Computed values

## tetragonal Rb₂TlTaSe₄ (I4̄2m)
TM results
theoretical band gap E_g: 2.16 eV

## monoclinic Cs₂AcLaS₄ (P2/m)
TM results
theoretical band gap E_g: 2.47 eV

## 2H-WTe2 (P63/mmc), +0.8% biaxial strain in the (0001) plane
evGW0@PBEsol results
theoretical band gap E_g: 1.12 eV
experimental value: WTe2 (1T'): band gap = 0.06 eV (monolayer, film, epitaxial, approximate, spin-orbit gap, STS and ARPES)

## rhombohedral CdSe (R3m), constrained to the CdS lattice
DD-RSH-CAM results
theoretical band gap E_g: 2.31 eV
experimental value: unstrained CdSe (P63mc): band gap = 1.74 eV (300 K)

## C15b ZrCu₅
HSE06 hybrid DFT results
theoretical band gap E_g: 0.00 eV

## InAl4N5 (I-4m2)
DD-r2SCANH results
theoretical band gap E_g: 4.23 eV
experimental value: Al0.8In0.2N (alloy, P63mc): band gap = 4.44 eV (film, in the basal plane, 300 K, spectroscopic ellipsometry)

## rhombohedral Zr₃Si₃N₈ (R3̄m)
HISS+SOC results
theoretical band gap E_g: 2.67 eV

## tetragonal Ti₅AgAl₄ (P4/mmm)
r2SCAN meta-GGA results
theoretical band gap E_g: 0.00 eV